Calculated properties

crystal & symmetry & case & method & remark & result & measured \\
\hline
IrCr$_{4}$Mo & F-43m & Mo$_{\mathrm{Ir}}^{0}$ defect, 24-atom supercell & HLE17 & - & density of states within about 0.4 eV of the Fermi level 1.235 states/eV per atom & - \\
Sn$_{3}$Au$_{2}$In$_{2}$ & I4mm & Ag$_{\mathrm{In}}$ defect (12-fold site), substituted fraction x = 1/10 & HSE06 & - & density of states within about 0.4 eV of the Fermi level 0.335 states/eV per atom & - \\
YNi4In & F-43m & Co substituting for Ni, 1 in 16 & r²SCAN & - & density of states within about 0.4 eV of the Fermi level 0.761 states/eV per atom; spin polarisation near the Fermi level -9.46 %; largest spin moment on one atom 1.660 μB & - \\
In$_{2}$AgAu$_{7}$Sb$_{2}$ & I4/mmm & - & PBEsol & - & density of states within about 0.4 eV of the Fermi level 0.388 states/eV per atom & - \\
VTaN & P3m1 & N$_{\mathrm{i}}^{0}$ defect, 27-atom supercell & optB88-vdW & - & density of states within about 0.4 eV of the Fermi level 0.579 states/eV per atom & - \\
WRu5Si4 & P4/mmm & - & r²SCAN & doubtful & density of states within about 0.4 eV of the Fermi level 0.242 states/eV per atom & - \\
Al$_{3}$Ir$_{2}$ & P-3m1 & V$_{\mathrm{Ir}}^{0}$ defect, 45-atom supercell & PBEsol & - & density of states within about 0.4 eV of the Fermi level 0.465 states/eV per atom & - \\
A15 AuTa$_{3}$ & - & - & BEEF-vdW & - & density of states within about 0.4 eV of the Fermi level 1.146 states/eV per atom & - \\
NiIrSr$_{2}$ & R3m & Pd$_{\mathrm{Ir}}$ defect, substituted fraction x = 1/7 & MS0 & - & density of states within about 0.4 eV of the Fermi level 1.035 states/eV per atom & - \\
Sc3IrO & Cmcm & Se substituting for O, 1 in 6 & optB88-vdW & - & density of states within about 0.4 eV of the Fermi level 0.747 states/eV per atom & - \\
Cu2GaAl3 & P-4m2 & - & PBEsol & doubtful & density of states within about 0.4 eV of the Fermi level 0.309 states/eV per atom & - \\
PuSb & Fm-3m & - & HSE06 & - & density of states within about 0.4 eV of the Fermi level 1.389 states/eV per atom; spin polarisation near the Fermi level 85.26 %; largest spin moment on one atom 5.008 μB & ordered moment 0.75 μB (single crystal, for Pu, neutron diffraction) \\